Computed values

MgZn3S3Se (Amm2), -1% biaxial strain in the (001) plane by SCAN → calculated bandgap 2.4 eV
Li2SiS3 (Cmc21), at 8 GPa by DFT (PBEsol) (remark: without LO-TO splitting) → top zone-centre optical mode 627 cm⁻¹
M-YTaO4 (C2/c), at 4.5 GPa by DFT (PBEsol) → volume 12 Å³/atom; vs measured: YTaO4 (P2/c) at ambient pressure: volume = 12.22 Å³/atom (diffraction)
Ti6HfAl (P-6m2), +1% biaxial strain in the (0001) plane by DFT (r2SCAN) → volume 18 Å³/atom
TaNb3Pt (Cm) by DFT (r2SCAN) → volumetric mass density 12.60 g/cm^3, mean NN distance 2.749 Å, unit cell dimension a 13.33 Å, lattice parameter b 4.682 Å, lattice parameter c 2.784 Å, ∠(a, c) of the conventional cell 96.68 °
BeHg2Te3 (Cmc21) by PET-OMat-S+D3(BJ) (machine-learned potential) → frequency of the lowest Γ-point optical mode (negative values denote imaginary frequencies) 24.07 cm⁻¹, lattice thermal conductivity at 300 K, averaged over x, y and z 0.941 W m-1 K-1, average κL at 300 K (isotopically pure) 0.945 W m-1 K-1
Ga4BP5 (R3m) by AM05 → calculated minimum direct energy gap 0.759 eV
WAlSe4 (C2/m) by DFT (r2SCAN) → avg. NN distance at the Se site (3 neighbors) 2.559 Å
Tl3VSe4 (I-43m), +3% biaxial strain in the (111) plane by HISS → calculated bandgap 2.5 eV
AgInGeSe4 (I-4), +0.5% uniaxial strain along [001] by hybrid DFT (HSE06) → average transverse strain -0.186 %
Cd3STe2 (P63mc) by DFT-LDA → formation energy from the elements -0.4 eV/atom
Li2Tl2STe3 (C2) by LDA (VWN) → calculated minimum direct energy gap 0.573 eV